Calculated properties

At the r2SCAN level, Rh3Bi2S2 (space group R-3m) shows a length of lattice vector a of 5.905 angstrom and a cell length c of 13.42 angstrom.
At the PBEsol level, a substitutional Te impurity at the Sb site (site 1 of 3) in In8P5Sb3 (space group P1) (1-in-6 replacement) (remark: doubtful: it relaxed to a cell whose proportions differ from the given one's by over 8%) shows a calculated energy gap between occupied and unoccupied states of 0.000 eV.
According to GW (G0W0@r²SCAN), a substitutional Zn impurity at the Na site (site 2 of 2) in Na3LiI4 (space group Cmmm) (1-in-12 replacement) has a calculated maximum gap around the Fermi energy of 2.316 eV and a calculated energy gap between occupied and unoccupied states of 1.702 eV.
According to PBEsol, Ag12SiGeS2O16 (space group I-4m2) has an E_form of -0.87 eV atom⁻¹.
According to PBEsol, a (11-20) film of ScMoC2 (about 8 Å thick (on the ordered crystal's own axes), with Hf for the outermost Sc) has an average nearest-neighbor distance ⟨dNN⟩ of 2.021 angstrom, a distance between the outermost atomic planes of 6.349 angstrom and a substituent–host nearest-neighbor distance in the film of 2.172 angstrom.
At the LDA level, a neutral Au vacancy in FrAuSe (space group Cmcm) (24-atom cell, from the pure elements) (remark: doubtful: it includes the strain energy of another functional's geometry) shows an energy of formation of 0.97 eV.
At the PBEsol level, a substitutional Al impurity at the Ga site in OsGa2 (space group Fddd) (1-in-24 replacement) shows a substitution energy E_sub of -0.54 eV.
According to PBEsol, Pb substituting for Al in Al2C (space group P-3m1) (1 in 18) has a DOS near EF (about ±0.4 eV) of 0.151 states/eV per atom.
At the r²SCAN+rVV10 level, a neutral I vacancy (next to 1 Mn) in Cs3MnI5 (space group I4/mcm) (supercell size: 36 atoms) shows a calculated maximum gap around the Fermi energy of 2.351 eV and a calculated energy gap between occupied and unoccupied states of 0.369 eV.
According to HSE06, Ag substituting for Ni (next to 3 Ge, 3 Ni, 1 Pt and 3 Si) in Pt3Ni5Ge3Si5 (space group Cm) (1 in 10) has a DOS near EF (about ±0.4 eV) of 0.252 states/eV per atom.
According to HISS+SOC, the (001) surface plane of AuZn (space group P213) (t_film = 5.0 Å) (remark: doubtful) has a DOS near EF (about ±0.2 eV) of 0.329 states/eV per atom.
According to vdW-DF3-opt1, a (010) slab of CuGeSiP3 (film thickness ~8 Å, plane indexed on the ordered lattice, As replacing the outermost P atoms) (remark: doubtful: the gap is so narrow that the bands may be crossed or inverted) has a calculated direct gap Eg,dir of 0.115 eV.
According to r²SCAN+SOC, the (100) surface plane of CaCu9Cd2 (space group P4/mbm) (t_film = 4.1 Å) (remark: doubtful: it includes the strain energy of another functional's geometry) has an E_surf of 1.40 J/m^2.
At the r2SCAN level, the (110) surface of Pt5Ni4 (space group I4/mmm) (22.7 Å film) shows a vacuum work function of 5.34 eV.
At the HSE06 level, Ga4AsPSb2 (space group P-1) shows a calculated band gap Eg of 0.00 eV.
At the PET-OMat-S (machine-learned potential) level, a neutral In vacancy (site 1 of 4) in In4Ga3AlAs8 (space group Pm) (32-atom cell, from the pure elements) shows an energy of formation of 2.86 eV.
At the HSE06+D3(BJ) level, HfZrSSe3 (space group P2/m) shows a calculated maximum gap around the Fermi energy of 0.932 eV and a calculated energy gap between occupied and unoccupied states of 0.932 eV.
According to r2SCAN, a substitutional Ni impurity at the Cu site in TiCu2Al (space group Fm-3m) (1-in-16 replacement) has a DOS near EF (about ±0.4 eV) of 0.390 states/eV per atom.
At the PBEsol level, Ge substituting for Si in TiNb2Si2 (space group P4/mbm) (1 in 12) shows a substitution energy E_sub of 0.53 eV.
According to LDA, Sn5PbO8 (space group P-1) has a hole effective mass (harmonic mean over directions) of 1.022 mₑ.
According to LDA, KInCl3 (space group R3) has an E_form of -1.61 eV atom⁻¹.
According to PBEsol, a neutral O vacancy (site 2 of 2) in Na5NpO6 (space group C2/m) (supercell size: 36 atoms) (remark: doubtful) has a max. atomic spin moment ms of 0.941 μB.
According to PBEsol, a substitutional Sn impurity at the In site in In2Al3Sb5 (space group Cm) (1-in-6 replacement) has a calculated maximum gap around the Fermi energy of 0.359 eV and a calculated energy gap between occupied and unoccupied states of 0.000 eV.
According to LDA, the (100) surface of LiCdPSe4 (space group I-4) (12.4 Å film) has an E_vac − E_CBM of 3.93 eV.
According to r2SCAN, the (11-20) surface plane of MgHf2C (space group R3m) (t_film = 8.1 Å) has a DOS near EF (about ±0.2 eV) of 0.636 states/eV per atom.
According to optB88-vdW, the (11-20) surface of TiIrGe (space group P-6m2) (8.5 Å film) has a calculated band gap Eg of 0.00 eV. When bulk TiIrGe (Pnma) is measured, the band gap is 0 eV (a metal, no gap).
At the r2SCAN level, a neutral Fe-on-Ga antisite in FeCoNiGa (space group I-4m2) (32-atom cell, from the pure elements) (remark: doubtful: it includes the strain energy of another functional's geometry) shows an energy of formation of 0.81 eV.
At the HSE06 level, a neutral Ba interstitial in BaMg2Ag4Zn (space group R-3m) (32-atom cell, from the pure elements) (remark: doubtful: it includes the strain energy of another functional's geometry) shows an energy of formation of 2.21 eV.
At the PBEsol level, CoNiCu3 (space group I4mm) shows an E_form of 0.04 eV atom⁻¹.
According to HSE06, a substitutional Mg impurity at the Zn site in Mn2RuZnN (space group P4/mmm) (1-in-8 replacement) has a DOS near EF (about ±0.4 eV) of 0.306 states/eV per atom, a spin polarization near the Fermi level of -16.32 %, a net spin magnetic moment per cell of 5.028 μB and a max. atomic spin moment ms of 3.680 μB.
According to GAM, Zr4ZnN3 (space group P63/mmc) has a DOS near EF (about ±0.4 eV) of 0.423 states/eV per atom.
At the HSE06 level, the (100) surface plane of La4SnSe3 (space group I4/mmm) (t_film = 9.2 Å) shows a calculated band gap Eg of 0.00 eV.